First-principles data

optPBE-vdW run on NiAsSe (Pmn21) finished: volume per atom = 17.9 Å^3/atom [lab value: NiAsSe (P213): volume = 16.66 Å³/atom (diffraction)]
DFT-LDA run on VHfB4 (Pmma), SL with (m, n) = (2, 2) finished: near-Fermi-level density of states (DOS, window half-width ≈ 0.4 eV) = 0.351 states/eV per atom
GGA-PBEsol run on Zn2Pb3Se5 (C2/m) finished: mean distance between the Se site and its first-shell neighbors = 2.592 Å
GGA-PBEsol run on CoMg (P4/mmm) finished: net spin moment = 0.50 μB per atom
optPBE-vdW run on SrCaAg2Ga2 (P-3m1) finished: near-Fermi-level density of states (DOS, window half-width ≈ 0.2 eV) = 0.669 states/eV per atom, Hill-averaged shear modulus G_H = 20.42 GPa, Young's modulus E in the Hill approximation = 52.87 GPa, single-crystal elastic constant C11 = 86.23 GPa, single-crystal elastic constant C12 = 36.66 GPa, single-crystal elastic constant C13 = 29.95 GPa
GGA-PBEsol run on WMoN (Imma) finished: near-Fermi-level density of states (DOS, window half-width ≈ 0.2 eV) = 0.500 states/eV per atom, ħω_p (directional average) = 4.931 eV, directionally averaged resistivity–mean free path product = 10.07 10⁻¹⁶ Ω m²
DFT-LDA run on Sn6AuNi5 (R-3), at 8 GPa finished: volume per atom = 16.4 Å^3/atom
PET-OMAD-S (machine-learned potential) run on Al2GaB2N5 (Imm2), at 2 GPa finished: average lattice thermal conductivity at 300 K = 53.41 W/(m K), isotropic average of the lattice thermal conductivity tensor at 300 K in the absence of isotopic disorder = 55.79 W/(m K)